First-principles data

Crystal & Space group & Theory & Energy of formation [eV/atom] & measured \\
\hline
TiZrO4 & Pmn2_1, no. 31 & MACE-MPA-0 (machine-learned potential) & -3.3 & TiZrO4 (orthorhombic alpha-PbO2 type, disordered, Pbcn): formation enthalpy = -2015 kJ/mol (powder, 298 K, oxide-melt solution calorimetry with tabulated oxide enthalpies) \\